First-principles data

L12 UIr3, (111) surface, 9.2 Å thick film
functional: HSE06
remark: doubtful: it includes the strain energy of another functional's geometry
surface energy per unit area: 2.38 J/m²

MgRh2 (space group P63/mmc)
functional: PET-OMAD-S (machine-learned potential)
bulk modulus K: 172 GPa

BaVS2O8 (space group R-3, rhombohedral), Cr incorporated on the vanadium sublattice, 1 out of 4
functional: PBEsol+DMFT
long-time d-shell moment in the paramagnet (maximum over sites): 3.908 μ_B
maximum instantaneous local moment of a d shell: 3.944 μ_B

Co2ZnAl3 (space group P4/mmm, tetragonal), (101) surface, 5.5 Å thick film
functional: PBEsol
WF: 4.20 eV

Ca2Pt7GaSi3 (space group I-4m2, tetragonal)
functional: HSE06
density of states within about 0.4 eV of the Fermi energy: 0.211 states/eV per atom

vacancy-ordered double perovskite Rb2ZrCl6 (space group Fm-3m, cubic), neutral Rb vacancy, pure-element reservoirs, 36-atom supercell
functional: r2SCAN
formation energy: 5.97 eV

Ba4AgGe (space group C2/c, monoclinic)
functional: rev-vdW-DF2
density of states within about 0.4 eV of the Fermi energy: 1.022 states/eV per atom

PdCuZnAl (space group P4mm), (110) surface, 10.7 Å film
functional: HSE06
WF: 4.67 eV

Ti4CuAl3 (space group R3m, rhombohedral), (11-20) surface, 7.1 Å thick film
functional: HSE03
remark: doubtful: the k-mesh, or the interpolation on it, may be too coarse
density of states within about 0.2 eV of the Fermi energy: 0.606 states/eV per atom

chalcopyrite MgSiP2, Hf incorporated on the Mg sublattice, 1 out of 10
functional: WC
remark: doubtful: the moment doesn't fit the electron count, so bands are partly filled on this k-mesh
net μ_spin per cell: 1.829 μ_B
maximum atom-resolved spin moment: 0.784 μ_B

keatite (SiO2)
functional: HSE06
remark: doubtful: it includes the strain energy of another functional's geometry
enthalpy of formation: -2.97 eV/atom
observed: SiO2 (phase not stated): formation enthalpy -911 kJ/mol, or -3.15 eV/atom (298 K, crystalline)

scheelite ScVO4, (001) surface, 7.9 Å thick film
functional: HSE06
computed min. direct gap: 4.143 eV
observed: bulk ScVO4 (I41/amd): optical gap 3.49 eV (77 K, lowest band of the luminescence excitation spectrum)

Zr4CN3 (space group P-3m1)
functional: HSE06
computed band-gap energy: 0.00 eV

CuBS2 (space group I-42d, tetragonal), Na incorporated on the Cu sublattice, 1 out of 10
functional: r2SCAN
a: 5.054 Å
unit-cell edge length c: 8.975 Å
⟨d_NN⟩ (dopant site, 4-fold coordination): 2.463 Å
change in average atomic volume: 1.935 %

Cs2MgBr4 (space group I4/mmm, tetragonal), (100) surface, 13.4 Å thick film
functional: SCAN+rVV10
remark: doubtful: it includes the strain energy of another functional's geometry
surface energy per unit area: 0.24 J/m²

Cs2SrMnBr6 (space group P-3m1, trigonal), (10-10) surface, 6.7 Å thick film
functional: WC
maximum atom-resolved spin moment: 4.519 μ_B